Calculated properties

formula & space group & lab value & theory & cell volume per atom [A^3/atom] \\
\hline
In$_4$ZnPd$_6$Li & P$\bar{3}$m1 & - & r2SCAN meta-GGA & 16.4 \\
PbPdLa & P$\bar{6}$2m & - & r2SCAN meta-GGA & 25.0 \\
KLiZnN$_{12}$ & I222 & - & r2SCAN meta-GGA & 18.2 \\
Zn$_2$SrAs$_2$ & P$\bar{3}$m1 & - & r2SCAN+rVV10 & 22.1 \\
AcC$_2$ & I4/mmm & - & r2SCAN meta-GGA & 19.0 \\
Lu$_2$O$_2$Te & P$\bar{3}$m1 & - & r2SCAN meta-GGA & 18.0 \\
Li$_2$NaBrCl$_2$ & Cmc2$_1$ & - & r2SCAN meta-GGA & 24.1 \\
NaBi3O4I2 & Amm2 & - & r2SCAN meta-GGA & 21.6 \\
NaSrAg4 & F-43m & - & r2SCAN meta-GGA & 22.4 \\
tungstia (WO$_3$) & Cc & WO3 (P21/c): volume = 13.22 Å³/atom (diffraction) & HSE06 hybrid DFT & 16.8 \\
Bi$_2$Au$_3$Na$_2$Cs & P$\bar{3}$m1 & - & r2SCAN+rVV10 & 33.8 \\
GaTe$_4$NH$_2$ & P1 & - & HSE06+D3 & 22.2 \\